Calculated properties

Q: What does DFT-LDA give for CuNi (Pmma, #51) (remark: doubtful)?
A: The density of states within about 0.4 eV of the Fermi energy is 1.098 states/eV per atom.

Q: What does HSE06@PBE give for Ga5AlP6 (C222) (-1.2% biaxial strain in the (001) plane)?
A: The calculated bandgap energy is 2.2 eV.

Task: estimate the EAM (force field) result for Co5NiPd (Cm, #8) (+1% isotropic strain within the (001) plane).
Answer: volume per atom 12 Å^3/atom

Task: estimate the DFT (PBEsol) result for CuPt-ordered GaAlAs2 (R3m) (+2.4% uniaxial strain along [0001]).
Answer: mean ε_trans -0.466 %

Task: estimate the DFT (PBEsol) result for Al2AsIn2Sb3 (Pmm2, #25) (-0.8% isotropic strain within the (100) plane).
Answer: conduction-band effective mass 0.05 m_e

Task: estimate the LDA (VWN) result for 1T-cobalt ditelluride.
Answer: D(EF) 0.517 states/eV per atom and average electron speed at the Fermi level 5.663 10⁵ m/s

Q: What does PET-OMat-S (machine-learned potential) give for Fe3MnPt2 (P4/mmm, #123)?
A: The compression modulus is 229 GPa.

Task: estimate the HSE06 hybrid DFT result for zirconium disulfide (ZrS2) (Pca21, #29).
Answer: calculated minimum direct energy gap 1.997 eV

Q: What does DFT-LDA give for Pb2S6SnTi (Fm-3m, #225) (remark: doubtful: it includes the strain energy of another functional's geometry)?
A: The energy relative to the Pmm2 phase is 186.7 meV per atom.

Q: What does DFT-LDA give for O6Sn2TiZr (Pmm2, #25) (remark: doubtful: the result may have an error that comes from the set-up or the analysis)?
A: The conduction-band effective mass is 0.50 m_e.

As measured, SnSe2 (P-3m1) has a band gap of 1.21 eV (300 K, piezoreflectance).
Task: estimate the PBEsol0 result for CdI2-type tin diselenide.
Answer: calculated bandgap energy 1.5 eV

Task: estimate the DFT-LDA result for CoCuMoNi (I-4m2, #119) (shear strain of +1.5% between the [110] and [001] directions).
Answer: density of states within about 0.2 eV of the Fermi energy 0.804 states/eV per atom and average electron speed at the Fermi level 2.768 10⁵ m/s

Task: estimate the revTPSS result for CaCu2La2O6 (I4/mmm, #139).
Answer: density of states within about 0.4 eV of the Fermi energy 0.148 states/eV per atom

Task: estimate the DFT (PBEsol) result for a 2D slab of BiS3Sb (remark: doubtful).
Answer: ionization energy 6.1 eV

Task: estimate the HSE06 hybrid DFT result for BaBe3O4 (P-62c, #190) (in the unit cell of SrBe3O4).
Answer: calculated bandgap energy 6.0 eV

Q: What does PET-MAD-S 1.6 (machine-learned potential) give for rock salt silicon carbide (Fm-3m, #225)?
A: The energy relative to the Cm phase is -179.3 meV per atom.

Q: What does PBE+D3(BJ) give for Hf3S5Se (P3m1, #156)?
A: The volume per atom is 22 Å^3/atom.

Task: estimate the LAK result for C4NbVW2 (Pmm2, #25) (under 5 GPa).
Answer: density of states within about 0.2 eV of the Fermi energy 0.629 states/eV per atom

Task: estimate the rev-vdW-DF2 result for SnTi (P63/mmc, #194).
Answer: lowest zone-center optical phonon frequency (negative if imaginary) 47.22 1/cm

Q: What does DFT (PBE) give for CoCuGe2Mn2 (P-6m2, #187) (uniaxial [1-100] strain of -0.8%)?
A: The lattice constant a is 4.090 Å, the cell length c is 5.277 Å, the D_calc is 8.152 g cm⁻³, the ⟨dNN⟩ is 2.441 Å, the shortest Mn nearest-neighbour distance is 2.600 Å and the maximum first-shell Mn–neighbour separation r_max is 2.731 Å.

Task: estimate the AM05 result for PbSi2CGe2 (P3m1).
Answer: calculated bandgap energy 0.0 eV

Task: estimate the r2SCAN meta-GGA result for CGe7 (Amm2, #38).
Answer: lattice constant a 3.834 Å, cell parameter along the b axis 7.668 Å, cell length c 10.88 Å, D_calc 5.404 g cm⁻³ and ⟨dNN⟩ 2.241 Å

Task: estimate the PBE+D3(BJ) result for trigonal Se (P3221) (-1% biaxial strain in the (0001) plane) (remark: doubtful: it relaxed to a cell whose proportions differ from the given one's by over 8%).
Answer: total energy per atom referenced to zero strain 0.577 meV per atom and direction-averaged in-plane stress σip (positive for tension) -0.330 GPa

Task: estimate the DFT (PBEsol) result for CdTiV (I4mm, #107).
Answer: ΔEf 0.1 eV atom⁻¹

Task: estimate the DFT (PBE) result for O3Se3Sr2Zr2 (Pmmm, #47) (remark: doubtful).
Answer: conduction-band effective mass 0.21 m_e

Task: estimate the r2SCAN meta-GGA result for N6SnTi5 (C2/m, #12).
Answer: ΔEf -1.4 eV atom⁻¹

As measured, GeTe (Fm-3m) has a volume of 27.27 Å³/atom (diffraction).
Task: estimate the DFT-LDA result for alpha-GeTe (R3m).
Answer: volume per atom 26 Å^3/atom

Q: What does rigid-ion Morse (force field) give for GeO8Sn3 (C2/m, #12) (uniaxial [010] strain of -0.8%)?
A: The total energy per atom referenced to zero strain is 0.859 meV per atom and the uniaxial stress (tension positive) is -3.069 GPa.

Task: estimate the WC result for AuPd (R-3m, #166) (-1.5% (10-10) biaxial strain, out-of-plane dimension fixed).
Answer: density of states within about 0.2 eV of the Fermi energy 0.641 states/eV per atom and average electron speed at the Fermi level 5.189 10⁵ m/s

Q: What does DFT (PBE) give for a 2D slab of scandium(III) telluride (Sc2Te3) (uniaxial ε = +1% along the shortest lattice translation)?
A: The orientationally averaged effective hole mass (harmonic average) is 0.175 m_e, the total energy per atom referenced to zero strain is 0.526 meV per atom and the uniaxial stress (tension positive) is 0.605 N/m.

Q: What does vdW-DF-cx give for BaHfInSi2 (Cmmm, #65)?
A: The calculated bandgap energy is 0.0 eV.

Task: estimate the DFT (PBEsol) result for a 2D slab of iron selenide (FeSe) (in-plane strain: +2%, biaxial) (remark: doubtful).
Answer: vacuum work function 4.5 eV